Calculated properties

Compound & Symmetry & Case & observed & Theory & Remark & Calculated bandgap energy [eV] \\
\hline
C11H24Cl6Ga2Te2 & P-1 & - & - & HSE06+D3 & - & 5.08 \\
Ge6Si5C3 & Cm & -1% uniaxial strain along [001] & - & AM05 & - & 0.00 \\
C2H4N2S2 & P21/c & - & - & evGW0@r2SCAN & - & 4.50 \\
Mg4ZnCdSe6 & C2 & - & - & DFT-PBEsol & - & 0.52 \\
GeSe6Sn2 & R-3 & - & - & DFT-HSE06 & - & 0.99 \\
H8N2Si2 & P21/c & pressure: 2 GPa & - & DFT-r2SCAN & - & 3.13 \\
calcium titanium oxide Ca3Ti2O7 & Cmc21 & biaxially strained by +1.5% in the (001) plane & unstrained Ca3Ti2O7 (Cmc21): band gap = 3.94 eV (single crystal, 300 K, optical absorption) & PBE0 & - & 4.71 \\
intermetallic Pd4NiAgSn2 & Pmmm & - & - & HISS & - & 0.00 \\
FePSe & P21/c & uniaxially strained by -0.75% along [001] & - & vdW-DF-cx & - & 0.35 \\
zirconium niobium palladium antimonide ZrNbPd12Sb2 & I4/mmm & uniaxially strained by +1.6% along [100] & - & DFT-HSE06 & - & 0.00 \\
WAgCoCu & F-43m & - & - & DFT-HSE06 & - & 0.00 \\
AsIn4PSb2 & C2 & - & - & revPBE0 & - & 0.91 \\
Cu2ZnGeS3Te & P1 & P1 order with 42% unlike pairs & - & DFT-r2SCAN & - & 0.23 \\
Al2Ga2S5Se & C2 & biaxially strained by -0.75% in the (001) plane & - & SCAN+rVV10 & - & 1.44 \\
intermetallic TiCo4Pt & F-43m & - & - & OFR2 & doubtful & 0.00 \\
sodium vanadium telluride Na3VTe4 & R3m & pressure: 4.5 GPa & - & sX-LDA & - & 0.55 \\
Sn3Si3C8 & R3m & at 4.5 GPa & - & GAM & - & 0.00 \\
intermetallic Mo5Ru2 & C2/m & - & - & HISS & - & 0.00 \\
TiMo & P4/nmm & on the lattice of MoW & - & DFT-HSE06 & - & 0.00 \\
lanthanum cobalt germanide LaCoGe & P4/nmm & - & - & mBEEF & - & 0.00 \\
intermetallic LaPdPb & P-6m2 & - & - & TPSS & - & 0.00 \\
intermetallic Pt2NiAl4 & R-3m & - & - & DFT-r2SCAN & - & 0.00 \\
tin titanium platinum selenide SnTiPtSe6 & P-31c & - & - & rev-vdW-DF2 & - & 0.00 \\
barium gallium niobium oxide Ba2GaNbO6 & P4/mmm & uniaxially strained by -2.4% along [100] & - & DFT-HSE06 & - & 2.11 \\